Ca$_{2}$Cr$_{2}$O$_{7}$ (C2/m, monoclinic) by r2SCAN+U -> Weiss constant θ 307 K
CaSiP$_{2}$ (I$\bar{4}$2d, tetragonal) by r2SCAN shifted to the HSE06 gap -> computed absorption edge offset above E$_{g}$ 0.76 eV, photon energy hν at the 10 per micron onset of direct absorption 3.08 eV, 589 nm absorption coefficient due to k-conserving transitions 0.00 per μm, photovoltaic efficiency limit of a 0.5 μm film from direct optical transitions 5.7 %
C5H6BiCl4N (Cc) by r2SCAN+rVV10 -> cell volume per atom 15.1 A^3/atom [observed: volume 15.42 Å³/atom (298 K, diffraction)]
Mg$_{3}$AgGa$_{12}$ (P4/mmm, tetragonal) by r²SCAN -> ε$_{1}$ at 633 nm -44, imaginary permittivity ε″ at 633 nm 18
CuZn2Ta2O8 (C2/c) by r2SCAN+U -> electron occupation of the 3d subshell per copper atom 9.1, barycentre of the filled part of the Cu 3d band referenced to the valence band edge E$_{v}$ -3.27 eV, electron occupation of the 3d subshell per zinc atom 9.9, barycentre of the filled part of the Zn 3d band referenced to the valence band edge E$_{v}$ -4.52 eV, electron occupation of the 5d subshell per tantalum atom 2.3, barycentre of the filled part of the Ta 5d band referenced to the valence band edge E$_{v}$ -3.94 eV
Sc3CoAl3Ge2 (P-62m) by r²SCAN -> electron occupation of the 4s subshell per germanium atom 1.3, barycentre of the filled part of the Ge 4s band referenced to the Fermi energy -9.45 eV, electron occupation of the 4p subshell per germanium atom 3.2, barycentre of the filled part of the Ge 4p band referenced to the Fermi energy -3.37 eV
Fe$_{5}$Pt$_{6}$Cu (Cmmm, orthorhombic) by r²SCAN -> EFG tensor eigenvalue V$_{zz}$ for Cu -1.11 ×10²¹ V/m², Cu quadrupolar asymmetry parameter η$_{Q}$ 0.77, absolute value of eQV_zz/h at the copper nucleus 5.89 MHz, highest nuclear quadrupole resonance frequency of copper 3.22 MHz
CuHF$_{3}$ (P2$_{1}$/c, monoclinic) by r2SCAN shifted to the HSE06 gap -> photon energy hν at the 1 per micron onset of direct absorption 5.09 eV, computed absorption edge offset above E$_{g}$ 0.02 eV, photon energy hν at the 10 per micron onset of direct absorption 5.15 eV, 589 nm absorption coefficient due to k-conserving transitions 0.00 per μm, photovoltaic efficiency limit of a 0.5 μm film from direct optical transitions 0.0 %
Hf3RuGa3 (Cmcm) by r²SCAN -> d$_{NN}$(Ga–Ga) 2.46 Å, first-neighbor distance r(Ru–Ga) 2.50 Å, first-neighbor distance r(Hf–Ga) 2.70 Å
Ba2CaCrN4 (Pmmn) by r²SCAN -> cell volume per atom 17.9 A^3/atom
CsScV$_{2}$O$_{7}$ (C2, monoclinic) by HSE06 -> computed E$_{g}$^dir 5.05 eV, computed energy gap including spin-orbit interaction 5.05 eV
SrAgZn$_{2}$F$_{8}$ (I$\bar{4}$, tetragonal) by r2SCAN + spin-orbit coupling -> spin magnetisation 0.07 T
Pd$_{5}$InAs (P4/mmm, tetragonal) by r²SCAN -> electron occupation of the 4d subshell per palladium atom 9.3, barycentre of the filled part of the Pd 4d band referenced to the Fermi energy -3.09 eV, electron occupation of the 5s subshell per indium atom 1.2, barycentre of the filled part of the In 5s band referenced to the Fermi energy -6.16 eV, electron occupation of the 5p subshell per indium atom 1.9, barycentre of the filled part of the In 5p band referenced to the Fermi energy -3.81 eV
YNiAu (C2/m, monoclinic) by r²SCAN -> elastic stiffness C44 34.3 GPa, elastic stiffness C55 42.5 GPa, elastic stiffness C66 42.7 GPa, elastic stiffness C15 4.5 GPa, elastic stiffness C25 15.1 GPa, elastic stiffness C35 2.6 GPa
V3CoRh2 (Cmmm) by r²SCAN -> enthalpy of formation -0.28 eV atom⁻¹
PaCoAu (Cmcm, orthorhombic) by r²SCAN -> ε$_{1}$ at 633 nm 7.5, imaginary permittivity ε″ at 633 nm 23
Hf$_{2}$Ni (C2/m, monoclinic) by r²SCAN -> ε$_{1}$ at 633 nm -2.1, imaginary permittivity ε″ at 633 nm 23
Ba$_{3}$MoO$_{6}$ (C2/m, monoclinic) by HSE06 -> computed energy band gap 3.31 eV
BaNiRhCu (R3m, rhombohedral) by r²SCAN -> mean Bader charge on barium atoms 1.23 e, mean Bader charge on nickel atoms -0.27 e, mean Bader charge on rhodium atoms -0.75 e, mean Bader charge on copper atoms -0.21 e
La2Ir4GeAs3 (P-4m2) by r²SCAN -> mean ε2 over 800–2500 nm (interband only, no Drude term) 24
La$_{3}$InGe (Fmmm, orthorhombic) by r²SCAN -> saturation magnetic polarisation J$_{s}$ 0.041 T, DOS spin polarization at E$_{F}$ 33 %
Sr3Cu2In4 (C2/m) by r²SCAN -> first-neighbor distance r(Cu–In) 2.74 Å, first-neighbor distance r(Sr–In) 3.26 Å, first-neighbor distance r(Sr–Cu) 3.31 Å
C$_{12}$H$_{11}$CdCl$_{2}$N$_{5}$O$_{3}$ (P$\bar{1}$, triclinic) by r2SCAN+rVV10 -> elastic stiffness C11 25.7 GPa, elastic stiffness C12 10.0 GPa, elastic stiffness C13 14.8 GPa, elastic stiffness C22 32.2 GPa, elastic stiffness C23 10.3 GPa, elastic stiffness C33 37.5 GPa
BaBiF7 (P21/c) by r²SCAN -> distance to the convex hull 19 meV/atom, cohesive energy E$_{c}$ 3.97 eV atom⁻¹, ρ$_{calc}$ 5.75 g cm⁻³, E$_{form}$ (SOC) -2.747 eV atom⁻¹
Cs$_{2}$PbI$_{2}$Br$_{2}$ (I4/mmm, tetragonal) by r2SCAN + spin-orbit coupling -> energy separation of the spin-split valence bands 0.00 meV, spin-splitting parameter α of the valence band 0.00 eV Å, spin-orbit-induced spin splitting in the conduction band 0.00 meV, SOC-induced spin-splitting parameter α (conduction band) 0.00 eV Å
Mg$_{2}$Ti$_{3}$O$_{8}$ (P6$_{3}$mc, hexagonal) by r2SCAN shifted to the HSE06 gap -> index of refraction at 589 nm for light polarized perpendicular to the c-axis 2.24, index of refraction along c at a wavelength of 589 nm 1.98
LaAgSe$_{2}$ (P$\bar{4}$2$_{1}$m, tetragonal) by r2SCAN+rVV10 shifted to the HSE06 gap -> index of refraction at 589 nm for light polarized perpendicular to the c-axis 2.97, index of refraction along c at a wavelength of 589 nm 2.87
ScCrPt4Ga2 (P4/mmm) by r²SCAN -> electron occupation of the 3d subshell per scandium atom 1.9, barycentre of the filled part of the Sc 3d band referenced to the Fermi energy -3.53 eV, electron occupation of the 3d subshell per chromium atom 5.0, barycentre of the filled part of the Cr 3d band referenced to the Fermi energy -2.04 eV, electron occupation of the 5d subshell per platinum atom 9.0, barycentre of the filled part of the Pt 5d band referenced to the Fermi energy -4.12 eV
MnPt$_{12}$Al$_{3}$ (P4/mmm, tetragonal) by r²SCAN -> cell volume per atom 14.8 A^3/atom
Pd$_{2}$HfSn (Pmmn, orthorhombic) by r²SCAN -> electronic density of states N(E$_{F}$) with SO coupling 0.32 per eV per atom
K$_{3}$Ce$_{3}$PuO$_{8}$ (R$\bar{3}$m, rhombohedral) by r2SCAN+U -> cell volume per atom 19.0 A^3/atom
TiCrIrGa (F-43m) by r²SCAN -> maximum sphere-projected spin moment 3.13 μ_B